Computed values

Ti2AlC MAX phase in P63/mmc; HSEsol; shear modulus (isotropic average) 135 GPa; tensile modulus (isotropic) 315 GPa; Poisson coefficient ν in the isotropic approximation 0.168; C11 357 GPa; C12 71.6 GPa; C13 63.9 GPa; vs experiment: shear modulus 118 GPa, Young's modulus 277 GPa (MAX phase), Poisson's ratio 0.169 (300 K, resonant ultrasound spectroscopy)